Calculated properties

| Formula | Symmetry | Case | Theory | Remark | Result | measured |
|---|---|---|---|---|---|---|
| AgZn2InO4 | #121 | under uniaxial strain of -2% in the [110] direction | r2SCAN | - | lowest optical phonon frequency at Γ (imaginary shown as negative) 47.97 cm^-1 | - |
| Zr3NbN4 | #221 | - | HSE06 | - | DOS within ~0.4 eV of EF 0.367 states/eV per atom; highest Gamma-point phonon wavenumber of the calculated cell 535.8 cm^-1 | - |
| Rb2TeO3 | P321 | -0.75% biaxial strain in the (0001) plane | r2SCAN | - | volume 22.7 Å^3/atom | unstrained Rb2TeO3 (C2/m): volume 22.73 Å³/atom (diffraction) |
| Mn2RhB2 | #65 | under +1.5% shear between [010] and [001] | PBEsol | - | magnetic moment per atom 0.76 μ_B/atom | - |
| RuNi3Si8 | #221 | +1.6% equibiaxial strain in (001) | MS-B86bl | - | DOS within ~0.4 eV of EF 0.231 states/eV per atom | - |
| wurtzite magnesium oxide | #186 | - | HSE06 | - | computed energy band gap 5.18 eV | MgO (Fm-3m): band gap 7.8 eV |
| Hg3BeSe2Te2 | R3m | - | PET-MAD-S 1.6 (machine-learned potential) | without LO-TO splitting | maximum zone-center phonon frequency (no LO-TO splitting) 492 cm^-1 | - |
| CoTeI | #59 | under uniaxial strain of +2.4% in the [100] direction | r2SCAN+rVV10 | - | DOS within ~0.2 eV of EF 0.336 states/eV per atom; E_strained − E_unstrained 5.417 meV per atom; σ (uniaxial, tension positive) 2.767 GPa | - |
| Y3GaO | #221 | - | LDA | - | volume 19.3 Å^3/atom | - |
| zirconium ditelluride (ZrTe2) | #227 | - | r2SCAN | - | volume 32.5 Å^3/atom | - |
| CaAuAs | #187 | +4.5% axial strain along [1-100] at fixed cross-section | r2SCAN | - | lowest optical phonon frequency at Γ (imaginary shown as negative) 39.94 cm^-1 | - |
| Na2BaSnCl6 | #146 | fixed Na2SrSnCl6 cell | HSE06 | - | computed minimum direct band gap 4.747 eV | - |
| MgAgZn2 | #139 | - | PET-MAD-S 1.6 (machine-learned potential) | - | ΔEf -0.10 eV/atom | - |
| niobium disulfide (NbS2) | #166 | (0001) in-plane biaxial strain of -1.5%, no out-of-plane cell relaxation | TASK | - | computed energy band gap 0.00 eV | unstrained NbS2 (2H, P63/mmc): band gap 0 eV (a metal, no gap) |
| NbPt3S8 | #164 | fixed NbSn3S8 cell | r2SCAN+rVV10 | without LO-TO splitting | maximum zone-center phonon frequency (no LO-TO splitting) 329 cm^-1 | - |
| SbP3O4F4 | P1 | - | rev-vdW-DF2 | doubtful: it includes the strain energy of another functional's geometry | ΔEf -1.97 eV/atom | - |
| WAlS4 | #65 | - | r2SCAN | - | volume 19.0 Å^3/atom | - |
| Al2B3N5 | #44 | -2% equibiaxial strain in (001) | B1WC | - | computed minimum direct band gap 4.627 eV | - |
| LaYSnSe | #160 | - | LDA | - | DOS within ~0.2 eV of EF 0.392 states/eV per atom; ⟨vF⟩ 3.977 10⁵ m/s | - |
| Ruddlesden-Popper strontium orthotitanate | #139 | under +1.5% shear between [100] and [001] | mBEEF | - | E_strained − E_unstrained 0.699 meV per atom; shear stress component 1.094 GPa | - |
| Ti2Si | #129 | - | r2SCAN+SOC | - | DOS within ~0.2 eV of EF 0.873 states/eV per atom | - |
| calcium pyroniobate (Ca2Nb2O7) | #12 | - | PBEsol | - | volume 15.8 Å^3/atom | Ca2Nb2O7 (Pna21): volume 12.73 Å³/atom (293 K, diffraction) |
| ordered SrLaAgSe1.5S1.5 | #8 | - | PBEsol+D3(BJ) | doubtful: it includes the strain energy of another functional's geometry | ΔEf -1.68 eV/atom | - |
| TiRhSi | #194 | - | r2SCAN+D3(BJ) | - | DOS within ~0.2 eV of EF 0.609 states/eV per atom | - |